DFT results

PET-OMAD-S (machine-learned potential) predicts that β-Ge₃N₄ (space group P6₃/m, no. 176) has a formation energy per atom of -0.2 eV per atom. As measured, Ge3N4 (phase not stated) has a formation enthalpy of -68.2 kJ/mol (298 K).

DFT-LDA gives trigonal Zn₃Si₂GeN₆ (space group P31m, no. 157) (remark: doubtful: it includes the strain energy of another functional's geometry) a formation energy per atom of -0.7 eV per atom.

GGA-PBE predicts that orthorhombic BaPbTi₂O₆ (space group Pmm2, no. 25) has a formation energy per atom of -2.7 eV per atom.

GGA-PBEsol predicts that monoclinic Hf₂TiVSi₈ (space group Cm, no. 8) has a formation energy per atom of -0.6 eV per atom.

GGA-PBEsol predicts that monoclinic MgCdZn₂Si₂O₈ (space group C2/m, no. 12) has a formation energy per atom of -2.1 eV per atom.

GGA-PBE gives orthorhombic CoPt₂Ni (space group Pmmm, no. 47) a formation energy per atom of -0.1 eV per atom.

r²SCAN gives ThGe2 (space group Cmmm) a formation energy per atom of -0.7 eV per atom.

BLYP gives wurtzite AlP (space group P6₃mc, no. 186) (remark: doubtful: it includes the strain energy of another functional's geometry) a formation energy per atom of -0.9 eV per atom. When AlP (zinc blende, F-43m) is measured, the formation enthalpy is -167 kJ/mol, or -0.865 eV/atom (298 K).

PBE+D3(BJ) gives SnGeS2Se2 (space group Pm) a formation energy per atom of -0.3 eV per atom.

MACE-MPA-0 (machine-learned potential) predicts that spinel CdIn₂O₄ has a formation energy per atom of -1.6 eV per atom.

PET-OMAD-S (machine-learned potential) predicts that rhombohedral Y₂ScInN₄ (space group R-3m, no. 166) has a formation energy per atom of -1.4 eV per atom.

GGA-PBEsol predicts that Pb2ZrTiO6 (space group P4/mmm) has a formation energy per atom of -2.4 eV per atom.

GGA-PBE gives monoclinic HfTiO₄ (space group P2₁/c, no. 14) a formation energy per atom of -3.3 eV per atom. In experiments on HfTiO4 (orthorhombic alpha-PbO2 type, disordered, Pbcn), the formation enthalpy is -2034 kJ/mol (powder, 298 K, oxide-melt solution calorimetry with tabulated oxide enthalpies).

GGA-PBE predicts that MgPbSSe (space group R3m) has a formation energy per atom of -0.9 eV per atom.

GGA-PBE gives TiNbGe2 (space group Cmmm) (remark: doubtful: it includes the strain energy of another functional's geometry) a formation energy per atom of -0.3 eV per atom.

MACE-MPA-0 (machine-learned potential) gives orthorhombic Hf₂CN (space group Pmmn, no. 59) a formation energy per atom of -1.5 eV per atom.

RPBE predicts that orthorhombic CoAuGeSi (space group Pmn2₁, no. 31) (remark: doubtful: it includes the strain energy of another functional's geometry) has a formation energy per atom of 0.1 eV per atom.

PBE+D3(BJ) predicts that a sheet of Ge2WCrTe6 (space group R3) (1 layer) has a formation energy per atom of 0.2 eV per atom.

revPBE gives orthorhombic HfZrO₄ (space group Pmmn, no. 59) (remark: doubtful: it includes the strain energy of another functional's geometry) a formation energy per atom of -3.2 eV per atom.

GGA-PBE predicts that monoclinic HfZr₂MoC₄ (space group Cm, no. 8) has a formation energy per atom of -0.7 eV per atom.

GGA-PBEsol gives monoclinic PdPtGeSi (space group Pm, no. 6) a formation energy per atom of -0.6 eV per atom.

GGA-PBE predicts that Al3Si (space group P63/mmc) has a formation energy per atom of 0.1 eV per atom.

SevenNet-l3i5 (machine-learned potential) gives orthorhombic HfTiSi₄ (space group F222, no. 22) a formation energy per atom of -0.5 eV per atom.

GGA-PBE gives triclinic MgZn₃Si₄N₈ (space group P1, no. 1) (remark: doubtful: it includes the strain energy of another functional's geometry) a formation energy per atom of -0.9 eV per atom.

GGA-PBEsol gives a two-dimensional structure of WMoTeSe₃ a formation energy per atom of -0.5 eV per atom.

rev-vdW-DF2 predicts that Hf4S4Te3Se (space group Cm) (remark: doubtful: it includes the strain energy of another functional's geometry) has a formation energy per atom of -1.4 eV per atom.

r²SCAN predicts that orthorhombic Zr₂GeSiO₈ (space group Imm2, no. 44) has a formation energy per atom of -2.9 eV per atom.

PBE+D3(BJ) predicts that rhombohedral Hf₃S₅Te (space group R3, no. 146) has a formation energy per atom of -1.5 eV per atom.

GGA-PBE predicts that rhombohedral Y₂ClF (space group R3m, no. 160) has a formation energy per atom of -2.0 eV per atom.

SCAN gives rhombohedral CaSn₃Ta₄O₁₄ (space group R-3m, no. 166) (remark: doubtful: it includes the strain energy of another functional's geometry) a formation energy per atom of -2.6 eV per atom.

MACE-MPA-0 (machine-learned potential) predicts that rhombohedral ZnSiSe₃ (space group R3c, no. 161) has a formation energy per atom of -0.2 eV per atom.

r²SCAN predicts that Y2ScAlO6 (space group R3) has a formation energy per atom of -3.7 eV per atom.